Calculated properties

Calculations on a substitutional Au impurity at the Cu site (site 3 of 3) in Ca2Cu4AlGe3 (C222) (1 out of 12) with HSE06 yield an average DOS within approximately ±0.4 eV of the Fermi level of 0.324 states/eV per atom.
Calculations on a substitutional Ag impurity at the Cu site in ordered CuAlSe1.5Te0.5 (C2) (dopant: Ag, 12.5%) with r2SCAN yield a calculated width of the largest electronic gap close to E_F of 1.370 eV and a calculated E_gap (HOMO-LUMO) of 1.370 eV.
Calculations on the neutral Mn vacancy in MgMnSi (P4/nmm) (pure-element reservoirs, 24-atom supercell) with r2SCAN (remark: doubtful) yield a formation energy E_f of 1.64 eV.
With SevenNet-l3i5 (machine-learned potential), we obtain for H3GaNF3 (Aem2) an atomic volume of 9.5 Å³/atom. As measured, H3GaNF3 (Aem2) has a volume of 9.14 Å³/atom (diffraction).
Calculations on Cu2ZnBr4 (I-42m) with r2SCAN yield a formation energy from the elements of -0.75 eV atom⁻¹.
With DD-RSH-CAM, we obtain for the neutral Al vacancy in aluminium oxide (Cm) (calculated in a cell of 30 atoms) a calculated E_gap (HOMO-LUMO) of 3.526 eV, a net magnetic moment of the simulation cell (spin only) of 3 μ_B and a largest local magnetic moment (spin contribution) of 0.785 μ_B.
With r2SCAN, we obtain for the (11-20) face of Cs3Cl2Br (P-3m1) (9.9 Å thick layer) an average nearest-neighbor distance of 3.420 Å, a slab thickness between the outermost nuclei of 7.628 Å and a shortest interatomic distance of 3.391 Å.
Calculations on the (010) face of AgOF (C2/m) (7.2 Å thick layer) with LDA (remark: doubtful: it includes the strain energy of another functional's geometry) yield a surface energy σ of 0.34 J/m^2.
Calculations on the (11-20) surface of PtAgCu2 (R-3m) (4.1 Å film) with EAM (force field) yield a surface energy σ of 1.94 J/m^2.
Calculations on CsCuBi2S4 (P21/m) with LDA yield a calculated width of the largest electronic gap close to E_F of 0.431 eV and a calculated E_gap (HOMO-LUMO) of 0.431 eV.
With r2SCAN, we obtain for the (010) face of SmSeO3Cl (Pnma) (7.1 Å thick layer) (remark: doubtful: it includes the strain energy of another functional's geometry) a surface energy σ of 0.40 J/m^2.
With HSE06, we obtain for a (100)-cut slab of Pb2SnS3 (around 8 Å thick, {110} surface in the parent cubic setting, substitutional Hg on the outermost Pb sites) a calculated direct gap E_g,dir of 0.995 eV.
Calculations on the (010) surface of RuNiCu (Imm2) (5.4 Å film) with PBEsol yield a surface energy σ of 2.49 J/m^2.
With AM05, we obtain for a substitutional In impurity at the Sb site in Hf5ZnSb3 (P6_3/mcm) (dopant: In, 16.7%) an average DOS within approximately ±0.4 eV of the Fermi level of 0.520 states/eV per atom.
Calculations on AuGaTe3 (P-1) with PBEsol yield a formation energy from the elements of -0.10 eV atom⁻¹.
With r2SCAN, we obtain for the (0001) face of Mo3InS3 (P6_3/m) (8.8 Å thick layer) a surface energy σ of 0.96 J/m^2.
With HISS, we obtain for the (001) face of CaIn3Bi2 (C2/c) (13.2 Å thick layer) a WF of 4.07 eV.
Calculations on the (110) face of monoclinic zinc molybdenum oxide (7.2 Å thick layer) with LDA (remark: doubtful: it includes the strain energy of another functional's geometry) yield a surface energy σ of 0.88 J/m^2.
Calculations on the (010) surface of PtNi3 (C2/m) (5.2 Å film) with r2SCAN yield a WF of 4.55 eV.
With r2SCAN, we obtain for the (100) face of Ti2Pt2Pd (P4/mbm) (7.3 Å thick layer) a WF of 4.42 eV.
With r2SCAN, we obtain for Y2SnS (I4_1/amd) an average DOS within approximately ±0.4 eV of the Fermi level of 0.228 states/eV per atom, a G_Hill of 42.46 GPa, an isotropic Young's modulus in the Voigt–Reuss–Hill (VRH) scheme of 105.8 GPa, a stiffness matrix element C11 of 162.1 GPa, a stiffness matrix element C12 of 21.86 GPa and a stiffness matrix element C13 of 20.81 GPa.
With HSE06+D3(BJ), we obtain for the neutral S vacancy (site 4 of 7) in Pt3SnSeS7 (Cm) (pure-element reservoirs, 24-atom supercell) (remark: doubtful: it includes the strain energy of another functional's geometry) a formation energy E_f of 2.82 eV.
Calculations on the (100) face of Ba2Sc2Sb2P (I4/mmm) (9.8 Å thick layer) with MACE-MPA-0 (machine-learned potential) yield a surface energy σ of 0.60 J/m^2.
Calculations on Ti8Mo4Ni3Rh (Pm-3m) with r2SCAN yield an atomic volume of 14.6 Å³/atom.